According to PET-OMat-S (machine-learned potential), Ga2AlAs3 [P3m1] (+2.4% biaxial strain parallel to (0001)) has a lowest optical phonon frequency at Γ (imaginary shown as negative) of 38.48 cm-1.
At the HSE06 level, MgSn3Se4 [Cmmm] shows a theoretical band-gap energy of 0.00 eV.
At the HSE06 level, AlGa4N5 [I4/m] shows a theoretical direct gap Eg,dir of 2.815 eV. Experiment gives Al0.2Ga0.8N (alloy, P63mc) an optical gap of 3.88 eV (film, 298 K, n-type, on sapphire, transmission cut-off near 320 nm, optical transmission).
At the HSE06 level, BaMgF4 [Cmcm] shows a theoretical band-gap energy of 9.41 eV. When BaMgF4 (Cmc21) is measured, the optical gap is 9.5 eV (absorption onset from transmission and excitation spectra).
At the HSE06 level, HgMg3O4 [P-4m2] shows a theoretical band-gap energy of 2.10 eV.
At the PBEsol level, Ru3InSiGe [I4/mmm] shows a C33 of 311.8 GPa, a C44 of 58.44 GPa, a νH of 0.339, a vL (polycrystal) of 5.624 km s⁻¹, a vt (polycrystal) of 2.774 km s⁻¹ and a ΘD (elastic) of 384.7 K.
At the r2SCAN+D3(BJ) level, HgGa4P4Se [R3m] (+0.75% biaxial strain parallel to (0001)) shows a strain-induced change in total energy of 1.308 meV atom⁻¹ and an average of the two in-plane principal stresses (tension taken as positive) of 1.278 GPa.
At the N12 level, CsRb2I3 [P-3m1] shows a C13 of 6.60 GPa, a C33 of 12.52 GPa, a C44 of 6.77 GPa, a νH of 0.272, a vL (polycrystal) of 2.041 km s⁻¹ and a vt (polycrystal) of 1.141 km s⁻¹.
According to PBEsol, Sr2PtO4 [Cmmm] (remark: doubtful) has an εs of 11.0.
At the rVV10 level, YBi3S4Se2 [Pm] shows a conduction-band effective mass of 0.30 m_e.
At the PBEsol level, YbPd2Si2 [I4/mmm] shows an average volume per atom of 16.8 Å³ per atom.
At the PET-OMAD-S (machine-learned potential) level, Ti6ZnSi [Pm-3] shows an incompressibility of 119 GPa.
According to HSE06, CsRbLi2Zn2O4 [C222] (uniaxial strain ε = -1% along [001]) has a theoretical direct gap Eg,dir of 4.124 eV.
According to HSE06, BaNiBr6 [R-3m] has an average volume per atom of 31.4 Å³ per atom.
According to LDA, PtTe [R-3m] has a near-Fermi-level density of states (DOS, window half-width ≈ 0.2 eV) of 0.459 states/eV per atom and an average Fermi velocity of 8.309 10⁵ m/s.
According to r2SCAN+D3(BJ), Ta2O5 [Cmmm] has a theoretical band-gap energy of 2.70 eV. In the lab, Ta2O5 (phase not stated) shows a band gap of 4.2 eV (300 K).